GW (G₀W₀@PBEsol) predicts that wurtzite ZnTe (P63mc) has a computed VBM–CBM gap of 2.26 eV. When ZnTe (P63mc) is measured, the band gap is 2.3 eV (nanostructure, micro-photoluminescence of single nanowires at room temperature). GLLB-SC predicts that Zn3CdS4 (P-43m) has an average electron effective mass of 0.20 mₑ. r2SCAN meta-GGA gives PdPtFe2 (Pmm2) a net magnetization of 1.71 μ_B/atom. DFT (PBEsol) predicts that Ge2Sb2S5 (Cm) (+1% biaxial strain in the (001) plane) has a volume per atom of 22.7 Å³/atom. DFT (PBEsol) predicts that WSnO5 (I4mm) has a volume per atom of 18.7 Å³/atom. DFT (PBEsol) gives C2Si3 (Cm) an E_form of 0.07 eV per atom. DFT (PBE) gives Bi7As3 (Cm) a computed VBM–CBM gap of 0.00 eV. rev-vdW-DF2 predicts that ScGe2SbS5 (P3m1) has a ρ of 4.074 g/cm³, an average nearest-neighbor distance of 2.628 Å, an a-axis length of 3.809 Å, a unit-cell edge length c of 15.32 Å and an average distance from the S site to the atoms in its nearest-neighbour shell of 2.706 Å.